Simulation summary

Within optB88-vdW, YPt3Ge [P4mm] is found to have a theoretical E_gap of 0.0 eV. Within DFT (LDA), WSi [P213] (+4.5% uniaxial strain along [111]) is found to have a theoretical E_gap of 0.0 eV. Ag4Au5Zn [P2/m] (+1% strain along [100], no Poisson relaxation) was studied in DFT-HSE06, where its theoretical E_gap equals 0.0 eV. Mn2SnSe4 [I-42m] (in the unit cell of Mn2GeSe4) was studied in DD-r²SCANH, where its theoretical E_gap equals 1.5 eV. Hf2Zr2N3 [R3m] (-0.8% strain applied along the [0001] axis) was studied in DFT-r2SCAN, where its theoretical E_gap equals 0.0 eV. KMgBiBr6 [P312] (P = 3 GPa) was studied in BLYP, where its theoretical E_gap equals 3.4 eV. Within PBEsol+U, L12 YTl3 (in the unit cell of UTl3) is found to have a theoretical E_gap of 0.0 eV. Experimentally, unstrained YTl3 (L1_2, Pm-3m) has a band gap of 0 eV (a metal, no gap). KNiAu3C6N6 [P312] was studied in DFT (LDA), where its theoretical E_gap equals 1.2 eV. Within r²SCAN+D3(BJ), β-V2O5 is found to have a theoretical E_gap of 1.8 eV. In the lab, V2O5 (Pmmn) shows a band gap of 2.23 eV. Within DFT-PBEsol, CsRb2RhO4 [I-4m2] (-3% strain along [001], no Poisson relaxation) is found to have a theoretical E_gap of 0.0 eV. Within MS-B86bl, RbCuInF6 [P312] is found to have a theoretical E_gap of 0.0 eV. Within DFT-HSE06, MnGa4 [Im-3m] (sheared by +3% between the [110] and [001] axes) (remark: not the ground state) is found to have a theoretical E_gap of 0.0 eV. As measured, unstrained MnGa4 (Im-3m) has a band gap of 0 eV (a metal, no gap).